DD-r²SCANH gives Rb2La2SSe3 [P3m1] a computed E_gap of 3.82 eV.

r²SCANh predicts that In2S3 [R-3c] (-2% biaxial strain in the (11-20) plane) has a computed E_gap of 1.75 eV. Experiment gives unstrained In2S3 (β, I41/amd) a band gap of 2.0 eV.

HISS+SOC predicts that Pb3CdTe4 (lead cadmium telluride) [Pmmm] (+1% biaxial strain parallel to (001)) has a computed E_gap of 0.00 eV.

WC predicts that fcc Al (uniaxial strain ∥ [111]: -3.6%) has a computed E_gap of 0.00 eV. In the lab, unstrained Al (Fm-3m) shows a band gap of 0 eV (a metal, no gap).

r2SCAN meta-GGA predicts that YCuP (yttrium copper phosphide) [P-62m] has a computed E_gap of 0.00 eV.

HSE06 hybrid DFT gives ZrTe [Fm-3m] a computed E_gap of 0.00 eV.

HSE12s predicts that 2H-WTe2 [P63/mmc] has a computed E_gap of 1.15 eV. As measured, WTe2 (1T' monolayer, Pmn21) has a band gap of 0.06 eV (monolayer, film, doped, ARPES).

DD-r²SCANH predicts that InAsO4 [I41/a] (at the lattice parameters of BiAsO4) has a computed E_gap of 2.86 eV.

HSE06 hybrid DFT predicts that ordered Ga0.75Al0.25N [P-43m] (uniaxial strain ∥ [001]: +1.6%) has a computed E_gap of 3.57 eV. When Ga0.75Al0.25N (alloy, P63mc) is measured, the band gap is 3.95 eV (film, 106 nm, 300 K, spectroscopic ellipsometry).

RS-DDH gives RbLiTl2BrCl3 [Pm] a computed E_gap of 5.31 eV.

HISS+SOC predicts that LaW2SiGeC [P4mm] has a computed E_gap of 0.00 eV.

HSE06 hybrid DFT predicts that Cs2AgAuTiS4 [C222] (at 2 GPa) has a computed E_gap of 2.09 eV.

DFT (PBEsol) predicts that ordered Hf0.5Zr0.5Si [Amm2] has a computed E_gap of 0.00 eV.

optB86b-vdW gives Ba2Ag5BiSe6 [C2/m] a computed E_gap of 0.91 eV.

MS-PBEl predicts that the Ta-W compound Ta4W3 [I4/mmm] has a computed E_gap of 0.00 eV.

rSCAN predicts that the Rh-Sn compound Rh3Sn [P63/mmc] has a computed E_gap of 0.00 eV.